Experimentally, NaSbTe2 (alloy, Fm-3m) has a band gap of 0.47 eV. At the r²SCAN+rVV10 level, NaSbTe2 (R-3m) shows a calculated electronic band gap of 0.97 eV.
According to HSE06 hybrid DFT, Sr6Ge2O (P21/c) has a calculated electronic band gap of 0.66 eV.
Measurements on Ga0.75Al0.25N (alloy) find an optical gap of 4.2 eV (film, nanostructure, 10 K, approximate absorption edge, waveguide layer in GaN quantum dot heterostructure, photoluminescence excitation). At the G0W0 with spin-orbit coupling level, ordered Ga0.75Al0.25N (Pm) shows a calculated electronic band gap of 4.11 eV.
At the r2SCAN meta-GGA level, La2Ni2Ge (Immm) shows a calculated electronic band gap of 0.00 eV.
According to DD-RSH-CAM with spin-orbit coupling, PtGeS (Pca21) has a calculated electronic band gap of 1.17 eV.
Experimentally, PbSe (Fm-3m) has a band gap of 0.28 eV (cubic). At the HSE06 hybrid DFT level, rock-salt lead(II) selenide shows a calculated electronic band gap of 0.79 eV.
According to HSE06 hybrid DFT, TlIn7Te4Se16 (I-4) has a calculated electronic band gap of 1.82 eV.
At the r²SCAN+rVV10 level, Y4C2I5 (C2/m) shows a calculated electronic band gap of 0.00 eV.
According to HSE06 hybrid DFT, scheelite cerium(IV) germanate has a calculated electronic band gap of 3.39 eV.
According to r²SCAN+rVV10, Ruddlesden-Popper Ba2ZrO4 has a calculated electronic band gap of 3.61 eV.
At the r²SCAN+rVV10 level, MgGe2O5 (P-1) shows a calculated electronic band gap of 3.52 eV.
At the HSE06 hybrid DFT level, Tm4SnSe3 (I4/mmm) (remark: 4f levels left out) shows a calculated electronic band gap of 0.00 eV.
At the HSE06+D3 level, HfBr2F2 (P4/mmm) shows a calculated electronic band gap of 3.83 eV.
At the r²SCANh level, Mg2HgZnS4 (I-42m) shows a calculated electronic band gap of 2.81 eV.
At the r2SCAN meta-GGA level, Zr15N16 (P-1) shows a calculated electronic band gap of 0.00 eV.
Experiment gives CdSe (α, P63mc) a band gap of 1.74 eV (298 K). At the r²SCAN+rVV10 level, CdSe (Fm-3m) (no spin) shows a calculated electronic band gap of 0.00 eV.
According to r²SCAN+rVV10, NbW2O8 (P21/m) has a calculated electronic band gap of 0.00 eV.
According to HSE06 hybrid DFT, HgSn3SbP (Imm2) has a calculated electronic band gap of 0.00 eV.
At the DD-r²SCANH with spin-orbit coupling level, Ga2Si2O7 (C2/m) shows a calculated electronic band gap of 7.52 eV.
According to G0W0 with spin-orbit coupling, ordered Cd0.8Zn0.2S (I-4) has a calculated electronic band gap of 2.52 eV.
According to r2SCAN meta-GGA, Hf2AlSi2 (P4/mbm) has a calculated electronic band gap of 0.00 eV.
At the an optimally tuned hybrid with spin-orbit coupling level, BiSb3F20 (C2) shows a calculated electronic band gap of 7.32 eV.
In experiments on PbSnS2 (Pnma), the optical gap is 1.05 eV. According to optB86b-vdW, PbSnS2 (Pmc21) has a calculated electronic band gap of 0.81 eV.
According to G0W0 with spin-orbit coupling, Ag2Al2TeSe3 (C2) has a calculated electronic band gap of 2.43 eV.
At the HSE06 hybrid DFT level, RbYSe2 (P63/mmc) shows a calculated electronic band gap of 2.86 eV.
According to an optimally tuned hybrid with spin-orbit coupling, YTa3O9 (P21) has a calculated electronic band gap of 5.42 eV.
At the HSE06 hybrid DFT level, TlAlI4 (P21/c) shows a calculated electronic band gap of 4.27 eV.
According to HSE06 hybrid DFT, Ca3UO6 (P21/c) has a calculated electronic band gap of 4.07 eV.
According to r2SCAN meta-GGA, Mg2Ag30F (P4/mmm) (no spin) has a calculated electronic band gap of 0.00 eV.
In the lab, Bi2GeTe4 (R-3m) shows a band gap of 0.2 eV. At the HSE06+D3 level, Bi2GeTe4 (R3m) shows a calculated electronic band gap of 0.42 eV.
According to r²SCAN+rVV10, In2SnTe (Cmcm) has a calculated electronic band gap of 0.00 eV.
At the r2SCAN meta-GGA level, CaTiAsTe (R3m) shows a calculated electronic band gap of 0.00 eV.